| Compound | Symmetry | System | lab value | Functional | Volume [Å³ per atom] |
|---|---|---|---|---|---|
| C16 Zr2Ni | I4/mcm | - | volume 18.47 Å³/atom (diffraction) | EAM (force field) | 17.8 |
| Fe₇Co | Im-3m | -2% biaxial strain parallel to (001) | - | r²SCAN | 11.4 |
| TiMoAgCu₂ | I4mm | - | - | LAK | 15.3 |
| Ti₂Nb₃VN₆ | P3m1 | +3% biaxial strain parallel to (0001) | - | PET-OMat-S (machine-learned potential) | 10.4 |
| Cs₂SeBr₆ (cesium hexabromoselenate) | Fm-3m | uniaxial strain ∥ [111]: +1.2% | - | PBE+D3 | 37.0 |
| HfSn₃O₈ | C222 | -1.5% biaxial strain parallel to (001) | - | SevenNet-0+D3(BJ) (machine-learned potential) | 13.8 |
| TaInS₂ | P6₃/mmc | - | - | PET-MAD-S 1.6 (machine-learned potential) | 20.9 |
| A15 Ta3Si | Pm-3n | - | - | GGA-PBE | 16.8 |